DFT results

Ca4AsS2Cl (I4/mmm) was studied in HSE06, where its K<sub>0</sub> equals 50 GPa. Al<sub>3</sub>Rh<sub>4</sub>Ir<sub>2</sub>Ge<sub>3</sub> (Pmmm) was studied in r²SCAN, where its heat of formation equals -0.62 eV per atom. Within MACE-MPA-0 (machine-learned potential), Pt5Pd2Zn (I4/mmm) is found to have a heat of formation of -0.19 eV per atom. ordered Si<sub>0.5</sub>Sn<sub>0.5</sub> (I-4) (under biaxial strain of +1.6% in the (001) plane) was studied in r²SCAN (remark: doubtful), where its conduction-band effective mass equals 0.28 m0. monoclinic benzene (C<sub>6</sub>H<sub>6</sub>) (P2<sub>1</sub>/c) (under biaxial strain of +3% in the (001) plane) was studied in HSE06+D3, where its cell volume per atom equals 9.8 A^3/atom. In experiments on unstrained C6H6 (P21/c), the volume is 9.30 Å³/atom (298 K, diffraction). Zr4C2SbS (P-6m2) was studied in PBEsol, where its K<sub>0</sub> equals 162 GPa. Within PBEsol, AlIr<sub>2</sub>Ti (Fm-3m) is found to have an electronic DOS in a window of about ±0.2 eV centered on the Fermi energy of 1.217 states/eV per atom and a mean Fermi velocity ⟨v<sub>F</sub>⟩ of 2.114 10⁵ m/s. ordered Pt<sub>2</sub>Ge<sub>0.5</sub>Si<sub>0.5</sub> (P4/mmm) was studied in LDA (remark: doubtful: it includes the strain energy of another functional's geometry), where its heat of formation equals -0.57 eV per atom. Within HSE06, strontium nitride (C2/m) (uniaxial strain ε = +3% along [100]) is found to have a calculated band gap of 1.37 eV. Gd2S3-type yttrium oxide (Pnma) was studied in LDA, where its calculated minimum direct energy gap equals 2.622 eV. Experimentally, Y2O3 (cubic, Ia-3) has a band gap of 5.6 eV. Within PET-OMat-S (machine-learned potential), IrMoNb<sub>2</sub> (Fm-3m) (remark: without LO-TO splitting) is found to have a highest-frequency Γ mode without LO–TO splitting of 204 cm-1. PbSnBeMgAs<sub>4</sub> (P1) was studied in MACE-MPA-0 (machine-learned potential), where its cell volume per atom equals 26.0 A^3/atom. PtRu<sub>2</sub>Zr<sub>3</sub> (P4/mmm) (under biaxial strain of +3% in the (001) plane) was studied in PET-OMat-S (machine-learned potential), where its E<sub>strain</sub> equals 15.34 meV/atom and its half-trace of the in-plane stress tensor (compression negative) equals 4.319 GPa. Cd2Hg4S3Se3 (Cm) (-1.6% biaxial strain in the (100) plane) was studied in N12, where its E<sub>strain</sub> equals 2.212 meV/atom and its half-trace of the in-plane stress tensor (compression negative) equals -0.750 GPa. Within MACE-MPA-0 (machine-learned potential), Nb<sub>2</sub>W<sub>2</sub>CN (P3m1) is found to have a C<sub>44</sub> of 67.06 GPa, an isotropic Poisson ratio (VRH) of 0.353, a longitudinal wave speed c<sub>L</sub> in a polycrystal of 5.773 km/s, a transverse wave speed c<sub>T</sub> in a polycrystalline solid of 2.754 km/s and a θ<sub>D</sub> from the mean sound velocity of 390.6 K. C<sub>4</sub>H<sub>9</sub>NO<sub>2</sub>Se (P-1) was studied in HSE06+BSE, where its binding energy of the lowest Q = 0 exciton equals 2.009 eV, its E<sub>X</sub> (lowest bright state) equals 4.228 eV and its refractive index at λ = 589 nm from the Bethe–Salpeter equation equals 1.832. Within PBEsol, Ba4SiBr4 (C2/m) is found to have a cell volume per atom of 42.0 A^3/atom. Within evGW@r²SCAN, VNbO<sub>5</sub> (P4/nmm) (uniaxial strain ε = +2% along [001]) is found to have a calculated minimum direct energy gap of 4.116 eV. Within PBEsol, CdIn<sub>2</sub>SrCl<sub>6</sub> (R3) is found to have a K<sub>0</sub> of 24 GPa. Within r²SCAN, Zn<sub>5</sub>Cd<sub>2</sub>Te<sub>7</sub> (R3m) (under biaxial strain of +0.5% in the (0001) plane) is found to have a cell parameter a of 4.425 Å, a length of lattice vector c of 75.81 Å, a density of 5.600 g/cm3, a ⟨d<sub>NN</sub>⟩ of 2.672 Å, a minimum distance from Te to its nearest neighbors of 2.642 Å and a longest Te–X distance (X = first-shell neighbor) of 2.823 Å. L11 PtCu (R-3m) (+1.6% biaxial strain in the (10-10) plane) was studied in OFR2, where its cell volume per atom equals 13.7 A^3/atom. Within r²SCAN, Sn<sub>4</sub>SO<sub>7</sub> (R3) is found to have a calculated band gap of 0.78 eV. Within HSE06, Sr<sub>3</sub>AsClBr<sub>2</sub> (P4/mmm) (under biaxial strain of -1% in the (001) plane) is found to have a calculated minimum direct energy gap of 2.267 eV, a hole effective mass (harmonic mean over directions) of 0.406 m0, an E<sub>strain</sub> of 2.138 meV/atom and a half-trace of the in-plane stress tensor (compression negative) of -0.919 GPa. Within HSE06, In<sub>2</sub>Te (Cmcm) (under 1 GPa) is found to have an electronic DOS in a window of about ±0.2 eV centered on the Fermi energy of 0.273 states/eV per atom. Within r²SCAN, CrB-type niobium monoboride (under biaxial strain of +2.25% in the (001) plane) is found to have a longest B–X distance (X = first-shell neighbor) of 1.860 Å and a (001) out-of-plane strain of -1.154 %. MgNi2Te3 (P6322) (+1.6% biaxial strain in the (0001) plane) was studied in PBEsol, where its electronic DOS in a window of about ±0.4 eV centered on the Fermi energy equals 0.599 states/eV per atom, its E<sub>strain</sub> equals 3.728 meV/atom and its half-trace of the in-plane stress tensor (compression negative) equals 1.883 GPa. BaCrF6 (Fm-3m) (on the lattice of SrCrF6) was studied in SCAN+rVV10, where its electronic DOS in a window of about ±0.2 eV centered on the Fermi energy equals 0.964 states/eV per atom, its spin polarization near E<sub>F</sub> equals 100 % and its highest spin magnetic moment among all atomic sites equals 1.950 Bohr magnetons. CH<sub>8</sub>N<sub>4</sub>O<sub>4</sub>Te (P-1) (under biaxial strain of +1% in the (100) plane) was studied in r²SCAN+D3(BJ), where its calculated minimum direct energy gap equals 3.419 eV. ordered In<sub>0.25</sub>Ga<sub>0.75</sub>P (P3m1) (under biaxial strain of -2% in the (10-10) plane) was studied in GLLB-SC, where its calculated minimum direct energy gap equals 1.389 eV. Kr (Im-3m) was studied in G0W0+BSE, where its binding energy of the lowest Q = 0 exciton equals 2.137 eV, its E<sub>X</sub> (lowest bright state) equals 9.368 eV and its refractive index at λ = 589 nm from the Bethe–Salpeter equation equals 1.366. Measurements on Kr (solid, Fm-3m) find an exciton binding energy of 1.5 eV (Frenkel exciton, gap minus lowest exciton energy) and a refractive index of 1.346 (at 546.1 nm, solid at the triple point). Within PET-MAD-S 1.6 (machine-learned potential), Ga3Al2AsNP3 (C2221) (+1.5% biaxial strain in the (001) plane, other dimensions held) is found to have an E<sub>strain</sub> of 5.201 meV/atom and a half-trace of the in-plane stress tensor (compression negative) of 2.908 GPa. Within r²SCAN+D4, C<sub>30</sub>H<sub>20</sub> (P-1) (under 1 GPa) (remark: doubtful: the cell isn't fully relaxed) is found to have a cell volume per atom of 9.0 A^3/atom.